Simulation summary

Within PET-OMAD-S (machine-learned potential), wurtzite indium(III) arsenide (+3% biaxial (0001) strain at constant perpendicular cell length) (remark: without LO-TO splitting) is found to have a top zone-centre optical mode of 192 1/cm. When InAs (P63mc) is measured, the highest zone-centre phonon is 217.2 cm⁻¹ (nanostructure, 78 K, Raman scattering).
PtSiTi (#62) (under biaxial strain of -0.8% in the (001) plane) was studied in GGA-PBE, where its wavenumber of the lowest-lying optical phonon at the Brillouin zone centre (negative if imaginary) equals 75.56 1/cm.
Pt2TiZn (#225) was studied in r2SCAN meta-GGA, where its mean atomic volume equals 15.0 A^3/atom.
C2Ca3Ge2Hf3 (#115) was studied in GGA-PBEsol, where its density of states N(E) averaged over approximately EF ± 0.2 eV equals 0.475 states/eV per atom.
CrO8RbTe2 (#150) was studied in PBE+U, where its highest spin moment of any atom equals 2.900 Bohr magnetons.
Within TPSS, NbAs (P63/mmc) is found to have a calculated band gap Eg of 0.00 eV. Experimentally, NbAs (I41md) has a band gap of 0 eV (metallic, no gap).
Within revPBE, a free-standing 2D crystal of tantalum(IV) sulfide (remark: doubtful) is found to have a density of states N(E) averaged over approximately EF ± 0.2 eV of 0.520 states/eV per atom.
ZrSi3C2Ge2 (P3m1) was studied in GGA-PBE, where its ρ equals 4.746 g/cm3, its ⟨dNN⟩ equals 2.146 Å, its length of lattice vector a equals 3.138 Å, its c lattice constant equals 14.15 Å and its ⟨d⟩ from the Zr site to its 10 NNs equals 3.014 Å.
Within GGA-PBE, LiSbSe2 (#8) is found to have a length of lattice vector a of 5.771 Å, a unit cell dimension b of 5.724 Å, a c lattice constant of 5.918 Å, a ρ of 4.873 g/cm3, a ⟨dNN⟩ of 2.649 Å and a β (conventional cell) of 92.08 deg.
Co2CrFe3O8 (#166) (under biaxial strain of -1.5% in the (0001) plane) was studied in GGA-PBE, where its lattice strain Δd/d0 of the (0001) planes equals 1.241 %.
As2BaCdSr (#156) was studied in PET-MAD-S 1.6 (machine-learned potential), where its mean atomic volume equals 30.6 A^3/atom.
zinc-blende AlAs (F-43m) (+1% biaxial strain in the (001) plane, other dimensions held) was studied in GGA-PBEsol, where its hole effective mass (harmonic mean over directions) equals 0.208 m_0, its E_strain equals 2.219 meV atom⁻¹ and its direction-averaged in-plane stress σip (positive for tension) equals 1.486 GPa.
O2SnSr (#99) was studied in r2SCAN+rVV10, where its mean atomic volume equals 17.0 A^3/atom.
titania-II was studied in GGA-PBEsol, where its longest Ti–neighbour distance in the first coordination sphere equals 2.084 Å.
Within rev-vdW-DF2, tolbachite (CuCl2) (C2/m) is found to have a mean atomic volume of 21.4 A^3/atom. Measurements on it find a volume of 21.92 Å³/atom (diffraction).
O4TiV (#44) was studied in SCAN (remark: doubtful: it includes the strain energy of another functional's geometry), where its heat of formation equals -3.02 eV per atom.
Within rev-vdW-DF2, Cl6MnSn (#146) (under biaxial strain of +1% in the (0001) plane) (remark: doubtful) is found to have a hole effective mass (harmonic mean over directions) of 5.138 m_0.
Within GGA-PBE, GaInN3Y (#44) is found to have a calculated minimum direct energy gap of 0.748 eV.
C3NbZr2 (#164) was studied in GGA-PBE, where its heat of formation equals -0.84 eV per atom.
Within GGA-PBE, Al2C3Zr5 (#166) is found to have a density of states N(E) averaged over approximately EF ± 0.2 eV of 0.287 states/eV per atom.
FeNiPt2 (#123) was studied in DFT-LDA (remark: not the ground state), where its mean atomic volume equals 12.9 A^3/atom.
Within SevenNet-l3i5 (machine-learned potential), AlGa2O6Y (#146) is found to have a wavenumber of the lowest-lying optical phonon at the Brillouin zone centre (negative if imaginary) of 152.2 1/cm.
Within GGA-PBEsol, K2NbO6Ta (#6) is found to have a length of lattice vector a of 4.006 Å, a unit cell dimension b of 3.980 Å, a c lattice constant of 7.995 Å, a ρ of 5.837 g/cm3, a ⟨dNN⟩ of 2.106 Å and a β (conventional cell) of 90.05 deg.
Within GGA-PBEsol, yttrium orthoaluminate (#8) is found to have a d_avg (Y site to first-shell neighbours) of 2.246 Å.